Simulation summary

Formula  Symmetry  System  Method  Remark  Result  experiment
RbZn₂AsS  #119  -  PBE  -  D_calc 3.866 g/cm^3; mean nearest-neighbor separation 2.515 angstrom; a 4.499 angstrom; unit cell dimension c 13.72 angstrom; mean Zn-site bond distance (CN = 3) 2.444 angstrom  -
MgTiO₃  #99  -  LDA  doubtful  hole effective mass (harmonic mean over directions) 1.532 m0  -
LiAgTa₂O₆  #146  -  MACE-MPA-0 (machine-learned potential)  -  bulk modulus B0 113 GPa  -
HfZr₃O₈  #25  -  PBE  -  formation energy per atom -3.39 eV/atom  -
TaCu  #166  -  PET-OMat-S (machine-learned potential)  without LO-TO splitting  highest Γ-point phonon frequency 211 1/cm  -
In₂NAs  #115  -  LDA  -  density of states within about 0.2 eV of the Fermi energy 0.158 states/eV per atom; mean carrier speed at the Fermi energy 2.934 10⁵ m/s  -
CsTiCl₃  #194  (0001) biaxial strain, ε = -1.5%  r2SCAN  -  density of states within about 0.2 eV of the Fermi energy 0.503 states/eV per atom; degree of spin polarisation around EF 99.99 %  -
HfTiS₄  #115  -  PBEsol  -  formation energy per atom -1.20 eV/atom  -
Al₇P₄As₂Sb  #8  -  r2SCAN  -  calculated band gap 1.01 eV  -
HfMoN₂  #187  -  PET-OMAD-S (machine-learned potential)  -  cell volume per atom 10.7 A^3/atom  -
NaLiAl₂Se₄  #123  in the unit cell of NaLiSc₂Se₄  PBE  -  density of states within about 0.2 eV of the Fermi energy 0.443 states/eV per atom; arithmetic mean of the Voigt and Reuss shear moduli 24.16 GPa; Young's modulus (Voigt–Reuss–Hill average) 60.18 GPa; C11 72.46 GPa; C12 19.43 GPa; C13 19.24 GPa  -
SnSi5C6  P3m1  at 10 GPa  HSE06@PBE  -  calculated Eg (direct) 3.493 eV  -
Pr3Ni13B2  P6/mmm  -  PBE  -  cell volume per atom 13.3 A^3/atom  -
β-GaS  #194  (0001) biaxial strain, ε = -1.6%  PBE+D3(BJ)  -  cell volume per atom 20.9 A^3/atom  unstrained GaS (P63/mmc): volume = 21.57 Å³/atom (diffraction)
ZrW₂N₃  #71  -  PBE  -  calculated band gap 0.00 eV  -
Sc3C2I  P-3m1  -  SevenNet-0 (machine-learned potential)  -  arithmetic mean of the Voigt and Reuss shear moduli 56.95 GPa; Young's modulus (Voigt–Reuss–Hill average) 144.3 GPa; C11 210.5 GPa; C12 75.82 GPa; C13 45.07 GPa; C33 182.0 GPa  -
hexagonal BN  -  -1.5% axial strain in the [11̄00] direction  rVV10  -  E(ε) − E(0) 5.400 meV atom⁻¹; stress along the uniaxial loading direction (positive for tension) -12.60 GPa  -
SiSn  #225  (001) biaxial strain, ε = -0.75%  PBE  -  D_calc 5.476 g/cm^3; mean nearest-neighbor separation 2.805 angstrom; minimum first-shell distance around Si 2.805 angstrom; maximum first-shell Si–neighbour separation r_max 2.828 angstrom; out-of-plane strain normal to (001) 0.047 %  -
CSi7  Amm2  at 1.5 GPa  PET-OMat-S (machine-learned potential)  -  cell volume per atom 17.3 A^3/atom  -
rock-salt YN  Fm-3m  -  PBEsol  -  D_calc 5.973 g/cm^3; mean nearest-neighbor separation 2.427 angstrom; a 4.855 angstrom; mean Y-site bond distance (CN = 6) 2.427 angstrom  density = 5.89 g/cm³ (X-ray density), a = 4.894 Å (diffraction)
Pt₂SnSi  #31  -  r2SCAN+rVV10  -  density of states within about 0.2 eV of the Fermi energy 0.266 states/eV per atom  -
NbWSi  #189  -  PET-OMat-S (machine-learned potential)  -  arithmetic mean of the Voigt and Reuss shear moduli 110.2 GPa; Young's modulus (Voigt–Reuss–Hill average) 283.6 GPa; C11 374.9 GPa; C12 157.1 GPa; C13 160.4 GPa; C33 301.4 GPa  -
Sn₃Ge₄Se₄Te₃  #160  +2.4% biaxial strain parallel to (0001), zero out-of-plane strain  PBEsol  -  mean nearest-neighbor separation 2.870 angstrom; minimum first-shell distance around Ge 2.763 angstrom; maximum first-shell Ge–neighbour separation r_max 3.120 angstrom  -
Hf8O13  R-3  -  PET-MAD-S 1.6+D3(BJ) (machine-learned potential)  -  cell volume per atom 14.0 A^3/atom  -
ε-TiH₂  -  (110) biaxial strain, ε = +0.5%  PBEsol  -  out-of-plane strain normal to (110) -0.802 %  -
MgSnBi2  R3m  -  PBE  -  cell volume per atom 38.2 A^3/atom  -
ZnAl2O4 spinel  Fd-3m  +1.5% biaxial strain in the (001) plane  rigid-ion Morse (force field)  -  cell volume per atom 9.4 A^3/atom  unstrained ZnAl2O4 (Fd-3m): volume = 9.44 Å³/atom (diffraction)
YAlN₂  #166  in the unit cell of ScAlN₂  PBE  -  softest optical mode frequency at q = 0 (negative if unstable) 218.8 1/cm  -
wurtzite BeSe  -  -  r2SCAN  -  arithmetic mean of the Voigt and Reuss shear moduli 55.59 GPa; Young's modulus (Voigt–Reuss–Hill average) 135.3 GPa; C11 159.6 GPa; C12 46.57 GPa; C13 29.78 GPa  -
Li₂SeO₃  #9  -  LDA  -  calculated Eg (direct) 3.948 eV  -
SrAl₂HfO₆  #44  at a pressure of 3 GPa  PBE  -  calculated Eg (direct) 4.079 eV  -
NbW₃S₃Se₅  #8  uniaxial strain ∥ [001]: -1.5%, transverse dimensions constant  PBE+D3(BJ)  -  E(ε) − E(0) 2.804 meV atom⁻¹; stress along the uniaxial loading direction (positive for tension) -3.144 GPa  -